Calculated properties

At the hybrid DFT (HSE06) level, Ti2InC MAX phase (remark: without LO-TO splitting) shows a maximum zone-center phonon frequency (no LO-TO splitting) of 651 cm^-1.

At the DFT (r2SCAN) level, IrPtRu2Ni4Si4 (I4mm) shows a cell parameter a of 4.942 Å, a cell parameter along the c axis of 12.07 Å, an average distance d_avg from Pt to the 13 nearest atoms of 2.753 Å and an average distance d_avg from Ir to the 13 nearest atoms of 2.746 Å.

At the hybrid DFT (HSE06) level, Ge2N2S (I4/mmm) (remark: doubtful) shows a calculated minimum direct energy gap of 0.591 eV.

When Pt (Fm-3m) is measured, the volume is 15.09 Å³/atom (diffraction). At the DFT (LDA) level, face-centered cubic Pt shows a mean atomic volume of 14.7 A^3/atom.